DFT results

crystal; space group; case; theory; remark; result; experiment
InGaSb₂; P3m1; -3.6% biaxial strain in the (10-10) plane, other dimensions held; PBEsol; -; "mean NN distance 2.630 angstrom; minimum first-shell coordination distance d_min of Sb 2.587 angstrom; longest Sb–X distance (X = first-shell neighbor) 2.742 angstrom"; -
LaAgSe₂; P2₁2₁2₁; -; r²SCAN; -; heat of formation -1.49 eV per atom; -
BiPTa2O4S4; -; sheet; HSE06; doubtful; E_vac − E_VBM 6.91 eV; -
layered LiCoO₂; -; -; PBE; without LO-TO splitting; ω_max(Γ) 569 1/cm; highest zone-centre phonon 595 cm⁻¹ (rhombohedral layered, Raman spectroscopy)
PbCdSn₂S₄; C2/m; -; MACE-MPA-0 (machine-learned potential); -; "VRH shear modulus G 17.23 GPa; aggregate Young's modulus Y (VRH) 42.77 GPa; Poisson's ratio (Voigt–Reuss–Hill average) 0.241; polycrystalline longitudinal sound velocity 3.000 km/s; transverse elastic wave velocity in the polycrystal 1.752 km/s; Debye temperature from elastic constants 197.0 K"; -
K₄DyNi₂Se₆; C2; -; PBE; -; heat of formation -1.12 eV per atom; -
TiMoN₂; P4/mmm; on the lattice of TiNbN2; PBE; -; calculated E_gap 0.00 eV; -
InLiO; P4/mmm; -1.5% biaxial strain in the (001) plane; SevenNet-l3i5 (machine-learned potential); -; volume per atom 13.1 Å^3/atom; -
ScGaO3; C2/m; -; MACE-MPA-0 (machine-learned potential); -; volume per atom 11.4 Å^3/atom; -
Ba₂LaAu₃O₇; Pmmm; -; MACE-MPA-0 (machine-learned potential); -; volume per atom 16.8 Å^3/atom; -
MoWS4; P-6m2; -2% biaxial strain in the (0001) plane; PBE+D3(BJ); -; lowest q = 0 optical phonon frequency ν_opt (minus sign if imaginary) 34.62 1/cm; -
FeMo₂; P3̄m1; P-3m1 order with 67% unlike pairs; r2SCAN+rVV10; -; total magnetic moment per atom 0.76 μ_B/atom; -
wurtzite CdTe; -; -; LDA; -; volume per atom 33.1 Å^3/atom; CdTe (F-43m): volume 34.01 Å³/atom (diffraction)
cubic BaF₂; Fm3̄m; -; PET-MAD-S 1.6 (machine-learned potential); -; volume per atom 19.8 Å^3/atom; volume 19.86 Å³/atom (diffraction)
EuAg₈P₄; I4/m; -; PBE+U; -; maximum local spin moment 6.730 μ_B; -
YPb₂TaO₆; Amm2; +1.5% uniaxial strain along [010]; PET-OMAD-S (machine-learned potential); without LO-TO splitting; ω_max(Γ) 771 1/cm; -
Sr₂ZrSnO₆; Pmm2; -; rigid-ion Morse (force field); "doubtful; without LO-TO splitting"; ω_max(Γ) 918 1/cm; -
Pd₃AuCuSn; P3m1; -; PBE; -; heat of formation -0.30 eV per atom; -
GeHfO4; F-43m; -; PBEsol; -; εs 4.0; -
Ag₂CuSn; P3m1; -; PBE; -; "cell parameter a 3.094 angstrom; lattice constant c 9.031 angstrom; theoretical density 8.825 g/cm^3; mean NN distance 2.783 angstrom; minimum first-shell coordination distance d_min of Cu 2.708 angstrom; longest Cu–X distance (X = first-shell neighbor) 3.094 angstrom"; -
Ni₄GeSn; P6̄m2; at 7.5 GPa; PET-OMAD-S (machine-learned potential); -; volume per atom 12.0 Å^3/atom; -
Cd3Zn3S5Se; P3m1; +3% uniaxial strain along [11-20]; PBEsol; -; volume per atom 22.7 Å^3/atom; -
AlCu; R-3m; -1% biaxial strain in the (0001) plane; PBEsol; -; "DOS within ~0.2 eV of EF 0.323 states/eV per atom; mean Fermi velocity ⟨vF⟩ 9.132 10⁵ m/s; elastic strain energy 2.164 meV/atom; mean in-plane normal stress in the tension-positive convention -2.587 GPa"; -
ZrTiN₂; P2/m; +2.4% uniaxial strain along [001], other dimensions held; PBEsol; -; "mean NN distance 2.180 angstrom; minimum first-shell coordination distance d_min of Ti 2.126 angstrom; longest Ti–X distance (X = first-shell neighbor) 2.195 angstrom"; -